{"formula": "CrGeN2", "sg": "P63/mmc", "xc": "LDA", "remark": "doubtful: it includes the strain energy of another functional's geometry", "formation energy per atom [eV per atom]": -0.3}
{"formula": "NaAlSe2", "sg": "R-3m", "xc": "r²SCAN", "formation energy per atom [eV per atom]": -1.2}
{"formula": "Be2Zn2Se3S", "sg": "Cm", "xc": "PET-MAD-S 1.6+D3(BJ) (machine-learned potential)", "formation energy per atom [eV per atom]": -0.9}
{"formula": "Sc2Se3", "sg": "P-3m1", "xc": "mBEEF", "remark": "doubtful: it includes the strain energy of another functional's geometry", "formation energy per atom [eV per atom]": -1.8}
{"formula": "Pt2Al3", "sg": "I4/mmm", "measured": "Pt2Al3 (P-3m1): formation enthalpy -475 kJ/mol (quoted from the de Boer and Pretorius compilations)", "xc": "PET-OMat-S (machine-learned potential)", "formation energy per atom [eV per atom]": -0.8}
{"formula": "barium metaplumbate", "sg": "C2/m", "xc": "r2SCAN+rVV10", "formation energy per atom [eV per atom]": -1.9}
{"formula": "WCrN", "sg": "P4/nmm", "xc": "r²SCAN", "formation energy per atom [eV per atom]": -0.1}
{"formula": "ZnCd2Al3Bi3Se3", "sg": "Cm", "xc": "r²SCAN", "remark": "doubtful: two programs disagree under PBEsol", "formation energy per atom [eV per atom]": -0.4}
{"formula": "BaLaCu2As2", "sg": "P-3m1", "xc": "mBEEF", "remark": "doubtful: it includes the strain energy of another functional's geometry", "formation energy per atom [eV per atom]": -0.9}
{"formula": "magnesium metavanadate", "sg": "C2/m", "measured": "formation enthalpy -526.19 kcal/mol, or -2.5353 eV/atom (298 K)", "xc": "GGA-PBEsol", "formation energy per atom [eV per atom]": -2.5}
{"formula": "Mg6S2Te3Se", "sg": "P1", "xc": "HSE06", "formation energy per atom [eV per atom]": -1.2}
{"formula": "OsRuFe2P8", "sg": "C2/m", "xc": "HSE06", "formation energy per atom [eV per atom]": -0.5}
{"formula": "Cs2TeBr3Cl3", "sg": "Cm", "xc": "GGA-PBEsol", "remark": "doubtful: it relaxed to a cell whose proportions differ from the given one's by over 8%", "formation energy per atom [eV per atom]": -1.3}
{"formula": "LuTaS4", "sg": "C2/c", "xc": "GGA-PBEsol", "formation energy per atom [eV per atom]": -1.3}
{"formula": "HfSiC2", "sg": "P63mc", "xc": "MS2", "remark": "doubtful: it includes the strain energy of another functional's geometry", "formation energy per atom [eV per atom]": 0.0}
{"formula": "Nb3Mo4", "sg": "R3m", "xc": "HSE06", "remark": "doubtful: it includes the strain energy of another functional's geometry", "formation energy per atom [eV per atom]": -0.1}
{"formula": "TiPdGe", "sg": "P6_3/mmc", "xc": "LDA", "remark": "doubtful: it includes the strain energy of another functional's geometry", "formation energy per atom [eV per atom]": -0.7}
{"formula": "Bi3S3Se2", "sg": "I4/mmm", "xc": "SCAN+rVV10", "remark": "doubtful: it includes the strain energy of another functional's geometry", "formation energy per atom [eV per atom]": 0.0}
{"formula": "SrAuZnGa", "sg": "R3m", "xc": "HSE06", "formation energy per atom [eV per atom]": -0.5}
{"formula": "AlB3N3As", "sg": "Cm", "xc": "vdW-DF2", "remark": "doubtful: it includes the strain energy of another functional's geometry", "formation energy per atom [eV per atom]": -0.5}
{"formula": "Ti2CoAl", "sg": "F-43m", "xc": "SevenNet-0 (machine-learned potential)", "formation energy per atom [eV per atom]": -0.3}
{"formula": "LaPdGa", "sg": "Imm2", "xc": "vdW-DF-cx", "remark": "doubtful: it includes the strain energy of another functional's geometry", "formation energy per atom [eV per atom]": -0.8}
{"formula": "Sc3ZnAlIn", "sg": "I4/mmm", "xc": "r2SCAN+D3(BJ)+SOC", "formation energy per atom [eV per atom]": -0.5}
{"formula": "MgHg3Se4", "sg": "I-42m", "xc": "GGA-PBEsol", "formation energy per atom [eV per atom]": -0.4}